Calculated properties

| formula | symmetry | case | method | remark | result | measured |
|---|---|---|---|---|---|---|
| rhombohedral CdPb4S5 | R-3m | - | PET-OMAD-S (machine-learned potential) | - | enthalpy of formation -0.5 eV per atom | - |
| Sr2Au | Cmce | - | r²SCAN | - | near-Fermi-level density of states (DOS, window half-width ≈ 0.2 eV) 0.787 states/eV per atom | - |
| monoclinic CsI4In2Tl | P2/m | +0.5% uniaxial deformation along [010] | HSE | - | computed Eg 2.7 eV | - |
| cubic MgMo2O4 | Fd-3m | under an applied pressure of 12 GPa | LDA | - | average volume per atom 10 Å^3/atom | - |
| tetragonal IrLuSi3 | I4mm | - | vdW-DF-cx | - | average volume per atom 17 Å^3/atom | - |
| rhombohedral In2O6SiZn | R3 | - | rMS-RPBEl | - | directionally averaged hole effective mass (harmonic mean) 2.386 m0 | - |
| CuAu3Ag8 | C2/m | - | r²SCAN | doubtful: the cell and its end members may not have kept one structure | AuAg2–CuAg2 mixing energy (Immm endmembers as reference) 6.812 meV/atom | - |
| orthorhombic GaTi5 | Cmmm | +1% uniaxial deformation along [001] | GGA-PBEsol | - | near-Fermi-level density of states (DOS, window half-width ≈ 0.2 eV) 1.260 states/eV per atom; strain energy per atom 0.470 meV/atom; uniaxial stress σ (positive in tension) 0.748 GPa | - |
| orthorhombic Ca2MgS3 | Immm | - | evGW0@r2SCAN | - | computed minimum direct band gap 5.388 eV | - |
| loellingite As2Fe | - | - | LDA | - | average volume per atom 14 Å^3/atom | volume = 15.24 Å³/atom (diffraction) |
| trigonal ordered Cd0.5Hg0.5S0.875Se0.125 | P3m1 | - | r²SCAN | - | enthalpy of formation -0.5 eV per atom | - |
| RhAg | P-3m1 | on the lattice of RhPd | r²SCAN | - | ρ(300 K) 9 micro-ohm cm | - |